{"compound": "orthorhombic NiCo₂Si₂", "space_group": "Pmma, no. 51", "method": "r²SCAN", "lattice parameter along the a axis [Å]": 4.800, "b lattice parameter [Å]": 3.682, "unit-cell edge length c [Å]": 6.385, "ρ [g/cm³]": 6.849, "mean nearest-neighbor separation [Å]": 2.305, "average distance between Co and its 10 nearest neighbours [Å]": 2.376}
{"compound": "kesterite Cu₂ZnGeS₄", "system": "Rh on the Cu site (site 1 of 2), sublattice concentration 1/10", "method": "HSE06", "lattice parameter along the a axis [Å]": 5.348, "unit-cell edge length c [Å]": 10.66, "avg. dopant–NN distance (4 neighbors) [Å]": 2.388, "change in average atomic volume [%]": 0.716}
{"compound": "orthorhombic CsMg₂Cd₂As₃", "space_group": "Pmmm, no. 47", "method": "r²SCAN", "lattice parameter along the a axis [Å]": 4.475, "b lattice parameter [Å]": 4.509, "unit-cell edge length c [Å]": 10.91}
{"compound": "monoclinic Sr₂Ga₂Al", "space_group": "C2/m, no. 12", "system": "Cu on the Ga site (9-fold site), sublattice concentration 1/12", "method": "r²SCAN", "lattice parameter along the a axis [Å]": 11.42, "b lattice parameter [Å]": 4.665, "unit-cell edge length c [Å]": 11.43, "avg. dopant–NN distance (2 neighbors) [Å]": 2.538, "change in average atomic volume [%]": -0.601}
{"compound": "rhombohedral Ga₇Te₁₀", "space_group": "R32, no. 155", "system": "Cd on the Te site (site 1 of 5), sublattice concentration 1/20", "method": "PBEsol", "lattice parameter along the a axis [Å]": 14.18, "unit-cell edge length c [Å]": 17.52, "avg. dopant–NN distance (3 neighbors) [Å]": 2.723, "change in average atomic volume [%]": -2.766}
{"compound": "Bi2SiO5", "space_group": "Cmc21", "method": "r²SCAN", "lattice parameter along the a axis [Å]": 15.24, "b lattice parameter [Å]": 5.492, "unit-cell edge length c [Å]": 5.339, "ρ [g/cm³]": 7.819, "mean nearest-neighbor separation [Å]": 1.896, "average distance between Si and its 4 nearest neighbours [Å]": 1.636, "measured": "a = 15.19, c = 5.314 Å (on the paper's own axes)"}
{"compound": "monoclinic IrRh₂Co₄", "space_group": "C2/m, no. 12", "method": "PBEsol", "lattice parameter along the a axis [Å]": 8.505, "b lattice parameter [Å]": 2.607, "unit-cell edge length c [Å]": 7.587, "ρ [g/cm³]": 12.55, "mean nearest-neighbor separation [Å]": 2.510, "lattice angle β of the conventional cell [deg]": 94.35}
{"compound": "Pb3CdS2Se2", "space_group": "R3m", "system": "Cl substituting for S (next to 3 Cd and 3 Pb), 1 in 8", "method": "r²SCAN", "lattice parameter along the a axis [Å]": 4.219, "unit-cell edge length c [Å]": 41.39, "avg. dopant–NN distance (6 neighbors) [Å]": 3.043, "change in average atomic volume [%]": 0.987}
{"compound": "trigonal TiSnTaSe₆", "space_group": "P3m1, no. 156", "system": "Al on the Sn site, sublattice concentration 1/4", "method": "r²SCAN+D3(BJ)", "lattice parameter along the a axis [Å]": 3.595, "unit-cell edge length c [Å]": 18.47, "avg. dopant–NN distance (6 neighbors) [Å]": 2.543, "change in average atomic volume [%]": -1.809}
{"compound": "BeCdSe2", "space_group": "Pmc21", "system": "Br substituting for Se (site 1 of 2), 1 in 16", "method": "PBEsol", "lattice parameter along the a axis [Å]": 3.887, "b lattice parameter [Å]": 7.020, "unit-cell edge length c [Å]": 6.527, "avg. dopant–NN distance (2 neighbors) [Å]": 2.476, "change in average atomic volume [%]": 1.863}
{"compound": "ZrIBr2", "space_group": "Ama2", "method": "r²SCAN+D3(BJ)", "lattice parameter along the a axis [Å]": 6.301, "b lattice parameter [Å]": 6.856, "unit-cell edge length c [Å]": 12.50}
{"compound": "TaNb2AlB8", "space_group": "P6/mmm", "system": "C substituting for B (site 2 of 2), 1 in 32", "method": "r²SCAN", "lattice parameter along the a axis [Å]": 3.036, "unit-cell edge length c [Å]": 13.60, "avg. dopant–NN distance (3 neighbors) [Å]": 1.706, "change in average atomic volume [%]": -0.146}
{"compound": "BaZrO3", "space_group": "I4/mcm", "method": "PBEsol", "lattice parameter along the a axis [Å]": 5.897, "unit-cell edge length c [Å]": 8.380}
{"compound": "Pt8Al2Si", "space_group": "P-1", "method": "r²SCAN", "lattice parameter along the a axis [Å]": 3.958, "b lattice parameter [Å]": 5.440, "unit-cell edge length c [Å]": 8.307}
{"compound": "β-V₂O₅", "system": "Li on the vanadium site (4-fold site), sublattice concentration 1/8", "method": "r²SCAN+D3(BJ)", "lattice parameter along the a axis [Å]": 6.305, "b lattice parameter [Å]": 3.565, "unit-cell edge length c [Å]": 7.047, "avg. dopant–NN distance (4 neighbors) [Å]": 1.965, "change in average atomic volume [%]": 0.857}
{"compound": "monoclinic CdPbAsSb", "space_group": "Cm, no. 8", "method": "r²SCAN", "lattice parameter along the a axis [Å]": 7.841, "b lattice parameter [Å]": 4.538, "unit-cell edge length c [Å]": 7.870, "ρ [g/cm³]": 6.497, "mean nearest-neighbor separation [Å]": 2.731, "average distance between Pb and its 4 nearest neighbours [Å]": 2.875}
{"compound": "cubic PuO₂", "space_group": "Fm3̄m, no. 225", "system": "Cl on the O site, sublattice concentration 1/16", "method": "PBEsol", "lattice parameter along the a axis [Å]": 5.404, "avg. dopant–NN distance (4 neighbors) [Å]": 2.487, "change in average atomic volume [%]": 5.104}
{"compound": "La3Zn2Al", "system": "(110) film, about 13 Å thick", "method": "PBEsol", "lattice parameter along the a axis [Å]": 5.185, "b lattice parameter [Å]": 11.37, "mean nearest-neighbor separation [Å]": 3.125, "thickness d from the bottommost to the topmost atom [Å]": 10.42}
{"compound": "NbTi2Si2C5", "space_group": "P3m1", "system": "Ga substituting for Si (site 1 of 2), 1 in 8", "method": "r²SCAN", "lattice parameter along the a axis [Å]": 3.264, "unit-cell edge length c [Å]": 13.38, "avg. dopant–NN distance (4 neighbors) [Å]": 2.057, "change in average atomic volume [%]": 0.930}
{"compound": "hexagonal Mg₁₄CuAl", "space_group": "P6̄m2, no. 187", "method": "r²SCAN", "lattice parameter along the a axis [Å]": 6.252, "unit-cell edge length c [Å]": 9.921}
{"compound": "HfPt6Cu", "space_group": "P4/mmm", "system": "Zn substituting for Cu, 1 in 4", "method": "r²SCAN", "lattice parameter along the a axis [Å]": 3.955, "unit-cell edge length c [Å]": 7.823, "avg. dopant–NN distance (12 neighbors) [Å]": 2.773, "change in average atomic volume [%]": 0.255}
{"compound": "Ag2SbAlS4", "space_group": "P1", "method": "PBEsol", "lattice parameter along the a axis [Å]": 5.426, "b lattice parameter [Å]": 5.734, "unit-cell edge length c [Å]": 6.500}
{"compound": "tetragonal In₂PBi", "space_group": "I4̄2d, no. 122", "method": "r²SCAN", "lattice parameter along the a axis [Å]": 6.405, "unit-cell edge length c [Å]": 12.30}
{"compound": "tetragonal HfZrMoRh", "space_group": "P4mm, no. 99", "method": "r²SCAN", "lattice parameter along the a axis [Å]": 3.290, "unit-cell edge length c [Å]": 6.595}